Formula	Space group	Case	Functional	Remark	Result	experimental value
NaKH2O2	Pm	-	SevenNet-l3i5 (machine-learned potential)	without LO-TO splitting	highest Γ-point phonon frequency 3724 cm⁻¹	-
CsLiCu₂Br₆	I-4m2	at 1.5 GPa	r2SCAN	-	unit-cell parameter a 7.160 Å; length of lattice vector c 10.44 Å; ρ 4.632 g/cm^3; mean nearest-neighbour distance 2.635 Å; mean distance between the Br site and its first-shell neighbors 2.499 Å	-
LiC	Immm	+1% biaxial strain in the (010) plane	PBEsol	without LO-TO splitting	highest Γ-point phonon frequency 1886 cm⁻¹	unstrained LiC (Immm): highest zone-centre phonon = 1872 cm⁻¹ (powder, Raman at room temperature)
wurtzite ZnSe	P6₃mc	-	PBE+D3(BJ)	-	V/N 22.9 Å³/atom	volume = 22.39 Å³/atom (diffraction)
MgCoO2	R3m	-	PET-OMat-S (machine-learned potential)	not the ground state	lowest optical-branch frequency at the BZ center (negative for an imaginary mode) 75.52 cm⁻¹	-
In₅P₃As₂	R3m	-	r2SCAN+D4	-	V/N 26.6 Å³/atom	-
Cu₂GaAlTe₄	I-4	-0.5% biaxial strain in the (001) plane	PBE	-	V/N 28.8 Å³/atom	-
TiGeSi2O8	P3m1	at 20 GPa	rSCAN	-	harmonic mean of the directional hole effective masses 1.706 m₀	-
Cd₆S₃SeTe₂	P3m1	-	PBE+D3(BJ)	doubtful: it includes the strain energy of another functional's geometry	heat of formation -0.51 eV/atom	-
Ti4ZnSnC2	P-6m2	-	vdW-DF2	-	average DOS within approximately ±0.2 eV of the Fermi level 0.523 states/eV per atom	-
Ta3Ru8Al	R3m	-	r2SCAN	-	V/N 15.2 Å³/atom	-
A15 Nb₃Ge	-	-	PET-OMat-S (machine-learned potential)	-	aggregate compressional wave velocity VP 5.383 km/s; transverse elastic wave velocity in the polycrystal 2.727 km/s; θD from elastic constants 352.0 K	longitudinal speed of sound = 5.78 km/s (300 K), transverse speed of sound = 2.9 km/s (300 K), Debye temperature = 302 K
RuPdNiSi₆	P3m1	-	PET-OMat-S (machine-learned potential)	-	B0 142 GPa	-
Au₅Ni₃Sn₈	P-3m1	-	PET-OMat-S (machine-learned potential)	-	lowest optical-branch frequency at the BZ center (negative for an imaginary mode) 26.92 cm⁻¹	-
TiNbSiGe	Pmm2	-1% biaxial strain in the (001) plane	PBE	-	V/N 16.0 Å³/atom	-
PtCo₃Si₄	Amm2	-	PBEsol	-	V/N 11.7 Å³/atom	-
Sn₃PtS₈	R-3m	+0.8% biaxial strain in the (0001) plane	PBE	-	V/N 24.0 Å³/atom	-
La₄ZnAs₄O	P-43m	+3% biaxial strain in the (001) plane	SevenNet-l3i5+D3(BJ) (machine-learned potential)	-	elastic strain energy 14.43 meV atom⁻¹; mean biaxial stress (tension positive) 2.988 GPa	-
TiMoTe₄	P-6m2	-	PBEsol	doubtful: it includes the strain energy of another functional's geometry	heat of formation -0.44 eV/atom	-
In₂AlP₃	P-3m1	P-3m1 order with 17% unlike pairs	PET-OMAD-S (machine-learned potential)	-	V/N 18.8 Å³/atom	-
MoSSe	P3m1	+0.75% biaxial strain in the (0001) plane	GFN1-xTB (tight binding)	doubtful: it relaxed to a cell whose proportions differ from the given one's by over 8%	effective mass of electrons 0.79 m₀	-
Sn2CSi	P3m1	-	PBEsol	-	average DOS within approximately ±0.2 eV of the Fermi level 0.348 states/eV per atom	-
MgO	-	-	GLLB-SC	-	harmonic mean of the directional hole effective masses 1.065 m₀	-
half-Heusler ScAuSn	-	+3% uniaxial strain along [001]	PBE	without LO-TO splitting	highest Γ-point phonon frequency 195 cm⁻¹	-